eta-Ti3NiAl2N: calculated and measured properties

Volume. Calculations give 12.95 Å³/atom with r2SCAN meta-GGA. Measurements give 13.12 Å³/atom (diffraction).